When magnesium thiogallate (MgGa2S4) [P-3m1, No. 164] is calculated with HSE06+D3, the theoretical minimum direct band gap is 2.42 eV, the density is 3.46 g/cm3 and the energy relative to the most stable decomposition products is 6 meV/atom.
When BaAl2O(BO3)2 [R32] is calculated with r2SCAN+rVV10, the formation enthalpy is -3.08 eV atom⁻¹.
We ran VASP (PBEsol) on Ga-doped SiGe (5% Ge, [Ga] = 10^18.5 cm⁻³) grown at 700 °C and found that its log10 hole carrier concentration (cm-3) is 18.42, its acceptor depth is 0.0348 eV and its supersaturation Δμ is -0.259 eV.
We ran r2SCAN on thallium titanium sulfide (TlTi6S8) [P-3, No. 147] and found that its formation enthalpy is -1.57 eV atom⁻¹.
We ran r2SCAN on titanium phosphide (TiP4) [C2/c, No. 15] and found that its cell volume per atom is 17.3 Å³/atom.
In experiments on NaTaO3 (orthorhombic perovskite, Pnma), the formation enthalpy is -1378 kJ/mol (powder, 298 K, oxide melt solution calorimetry with thermochemical cycle). When sodium tantalate (NaTaO3) [R-3, No. 148] is calculated with r2SCAN, the formation enthalpy is -2.88 eV atom⁻¹.
When cubic double perovskite barium bismuthate is calculated with r2SCAN, the formation enthalpy is -1.97 eV atom⁻¹.
When sodium-doped SnS with a dopant concentration of 10^18.6 cm⁻³, grown at 400 °C and anion share 0.7 is calculated with our DFT code (r2SCAN) (remark: in holes, at the solubility limit), the log10 of the doping limit in cm⁻³ is 20.32.